## BeSnPAs in I212121
r²SCAN results
E_f: -0.27 eV atom⁻¹

## rhombohedral La2ZnTiO6 (lanthanum zinc titanate) in R-3, no. 148
HSE06 results
computed band-gap energy: 4.93 eV
experimental value: La2ZnTiO6 (P21/c): band gap = 3.9 eV (powder, diffuse reflectance)

## trigonal Be2CdZnS4 in P3m1, no. 156
r²SCAN+D3(BJ)-ATM results
remark: without LO-TO splitting
highest Γ-point phonon frequency: 618 cm⁻¹

## cubic sodium selenoantimonate
HSE06 results
computed Eg (direct): 2.089 eV

## orthorhombic ZrAu in Cmcm, no. 63
PET-OMat-S (machine-learned potential) results
atomic volume: 20.3 Å^3/atom

## tetragonal LaCoCd5 in P4/mmm, no. 123
PET-OMat-S (machine-learned potential) results
remark: without LO-TO splitting
highest Γ-point phonon frequency: 169 cm⁻¹

## orthorhombic Ga2AlPSb2 in Imm2, no. 44
PET-OMat-S (machine-learned potential) results
Debye temperature from elastic constants: 298.0 K

## tetragonal Ru2CoAl3 in P4/mmm, no. 123
HSE06 results
E_f: -0.71 eV atom⁻¹

## magnesite (magnesium carbonate)
PET-OMAD-S (machine-learned potential) results
atomic volume: 9.3 Å^3/atom
experimental value: volume = 9.32 Å³/atom (diffraction)

## tetragonal CaZnIn5 in P4/mmm, no. 123
r²SCAN results
electronic density of states near the Fermi level (within about 0.2 eV): 0.375 states/eV per atom

## rhombohedral B2PSb in R3m, no. 160, (11-20) biaxial strain, ε = +3%
PBEsol+D3 results
E_strained − E_unstrained: 25.50 meV atom⁻¹
average in-plane normal stress (+ tensile, − compressive): 8.680 GPa

## trigonal RbPtO6Cl in P312, no. 149, +0.5% strain applied along the [0001] axis
r²SCAN results
static dielectric constant ε0: 8.4

## tetragonal AgSn in P4/nmm, no. 129
WC results
electronic density of states near the Fermi level (within about 0.2 eV): 0.427 states/eV per atom

## orthorhombic Lu3SeP2 in Immm, no. 71
PBEsol results
Debye temperature from elastic constants: 329.4 K

## rhombohedral Zr2V3Cr in R-3m, no. 166
RPA@r²SCAN results
E_f: -0.01 eV atom⁻¹

## orthorhombic KNa2P in Pmmn, no. 59
SCAN results
computed band-gap energy: 0.68 eV

## tetragonal RuZn2 in P4/mmm, no. 123
HSE06 results
remark: doubtful
electronic density of states near the Fermi level (within about 0.2 eV): 0.306 states/eV per atom
avg. Fermi velocity vF: 5.493 10⁵ m/s

## tetragonal HfPdNi2Ge2 in P4mm, no. 99, (001) biaxial strain, ε = +2%
r²SCAN results
electron-phonon resistivity at 300 K: 66.6 μΩ cm

## tetragonal CsLiPdH2 in I4mm, no. 107
PET-MAD-S 1.6 (machine-learned potential) results
remark: without LO-TO splitting
highest Γ-point phonon frequency: 1824 cm⁻¹

## cubic PdNiIn2 in Fm-3m, no. 225
HSE12s results
atomic volume: 16.3 Å^3/atom

## orthorhombic Mo2RhNi in Pmmm, no. 47
PBEsol results
electronic density of states near the Fermi level (within about 0.2 eV): 0.787 states/eV per atom
avg. Fermi velocity vF: 3.665 10⁵ m/s
G_Hill: 129.6 GPa
isotropic Young's modulus in the Voigt–Reuss–Hill (VRH) scheme: 336.8 GPa
Hill-averaged Poisson ratio: 0.299
isotropic aggregate VP: 6.459 km/s

## Ag9Cu in P4/mmm
PET-OMat-S (machine-learned potential) results
atomic volume: 17.2 Å^3/atom

## monoclinic SnGeSe4 in C2/m, no. 12, (100) biaxial strain, ε = +1.5%
LDA results
E_strained − E_unstrained: 3.180 meV atom⁻¹
average in-plane normal stress (+ tensile, − compressive): 1.369 GPa

## monoclinic MgSnO3 (magnesium metastannate) in P2_1/m, no. 11
HSE06 results
computed Eg (direct): 4.213 eV

## orthorhombic Zn2SnO4 (zinc orthostannate) in Pbam, no. 55
r²SCAN+rVV10 results
E_f: -1.76 eV atom⁻¹

## CdPbSeTe in P3m1
PBEsol results
me*: 0.23 m_0

## A-type yttria in P-3m1, no. 164
PET-MAD-S 1.6 (machine-learned potential) results
atomic volume: 13.6 Å^3/atom
experimental value: Y2O3 (Ia-3): volume = 14.87 Å³/atom (diffraction)

## tetragonal ScCuCo2C in P4/mmm, no. 123
r²SCAN results
remark: doubtful: the cells may be in different spin or electronic states, so their differences needn't come from the stated change
atomic volume: 11.3 Å^3/atom

## hexagonal Zr2OS in P6_3/mmc, no. 194
PBEsol results
remark: without LO-TO splitting
highest Γ-point phonon frequency: 403 cm⁻¹

## orthorhombic HgSnS in Pmn2_1, no. 31
r²SCAN results
G_Hill: 5.42 GPa
isotropic Young's modulus in the Voigt–Reuss–Hill (VRH) scheme: 14.61 GPa
Hill-averaged Poisson ratio: 0.348
isotropic aggregate VP: 1.867 km/s
transverse elastic wave velocity in the polycrystal: 0.901 km/s

## CaScNi2Ga2 in P-3m1
LDA results
atomic volume: 16.8 Å^3/atom

## monoclinic Cd3Hg3Se2S4 in Cm, no. 8
MS1 results
remark: doubtful: it includes the strain energy of another functional's geometry
E_f: -0.37 eV atom⁻¹